antifluorite dirubidium telluride in Fm-3m, #225 by PBE+D3(BJ) → volume 50.2 A^3/atom
tetragonal YScN₂ in P4/nmm, #129 by PBEsol → volume 12.8 A^3/atom
half-Heusler lithium zinc phosphide by PBEsol → volume 15.2 A^3/atom [experiment: volume = 16.08 Å³/atom (diffraction)]
ZrNbCN in I41md by PBE → density of electronic states g(E) within roughly 0.2 eV on either side of the Fermi level 0.330 states/eV per atom
α-Ti in P63/mmc, +1.6% biaxial strain in the (0001) plane, other dimensions held by r2SCAN → ab-plane ρ × λ 12.87 10⁻¹⁶ Ω m², c-axis resistivity–mean free path product 11.04 10⁻¹⁶ Ω m², strain energy 7.506 meV per atom, average in-plane stress (tensile positive) 4.182 GPa
body-centered cubic elemental sodium by PBE → volume 37.2 A^3/atom [experiment: volume = 37.98 Å³/atom (78 K, diffraction)]
cubic Li₃NaBr₄ in Pm-3m, #221 by PBEsol → speed of sound (shear waves, polycrystal) 2.173 km s⁻¹, Debye temperature Θ_D from the average sound velocity 257.6 K
cubic CdY in Pm-3m, #221 by r2SCAN → volume 26.0 A^3/atom [experiment: volume = 25.72 Å³/atom (diffraction)]
hexagonal Li₃As (trilithium arsenide) in P6₃/mmc, #194, +3% strain applied along the [0001] axis by GW (G₀W₀@PBE) → theoretical band gap 1.28 eV
cubic Rb₄I₃F in Pm-3m, #221 by PBEsol → Hill shear modulus 5.98 GPa, Young's modulus (Voigt–Reuss–Hill average) 15.37 GPa, highest phonon frequency at q = 0 for the cell used in the calculation 98.54 cm-1, Voigt-Reuss-Hill Poisson ratio ν_VRH 0.285, polycrystalline longitudinal sound velocity 2.399 km s⁻¹, speed of sound (shear waves, polycrystal) 1.316 km s⁻¹
L21 InCu₂Zr by PBEsol (remark: without LO-TO splitting) → ω_max(Γ) 193 cm-1
face-centered cubic platinum, +3% strain applied along the [110] axis by PBEsol → room-temperature resistivity 8.2 μΩ-cm [experiment: unstrained Pt (Fm-3m): resistivity = 9.81 μΩ cm (bulk)]